{"compound": "BaAl2TiO6", "space_group": "P4/mmm", "method": "BLYP", "remark": "doubtful: it includes the strain energy of another functional's geometry", "enthalpy of formation [eV atom⁻¹]": -2.8}
{"compound": "Sc4AlN5", "space_group": "C2/m", "method": "DFT-PBEsol", "enthalpy of formation [eV atom⁻¹]": -1.9}
{"compound": "Ge2SnN4", "space_group": "P21/m", "method": "DFT-PBE", "enthalpy of formation [eV atom⁻¹]": 0.1}
{"compound": "CoNi3Ge8", "space_group": "P4/mmm", "method": "SevenNet-l3i5 (machine-learned potential)", "enthalpy of formation [eV atom⁻¹]": -0.2}
{"compound": "B27 TiSi", "experimental value": "formation enthalpy = -39.2 kcal/mol (orthorhombic)", "method": "DFT-PBEsol", "enthalpy of formation [eV atom⁻¹]": -0.9}
{"compound": "Cd2Hg5Se7", "space_group": "R3m", "method": "PET-MAD-S 1.6 (machine-learned potential)", "enthalpy of formation [eV atom⁻¹]": -0.4}
{"compound": "BP", "space_group": "P-6m2", "experimental value": "BP (F-43m): formation enthalpy = -115.5 kJ/mol, or -0.5984 eV/atom (298 K, fluorine combustion calorimetry)", "method": "MACE-MPA-0 (machine-learned potential)", "enthalpy of formation [eV atom⁻¹]": 1.0}
{"compound": "Nb2CSb MAX phase", "method": "DFT-PBEsol", "enthalpy of formation [eV atom⁻¹]": -0.5}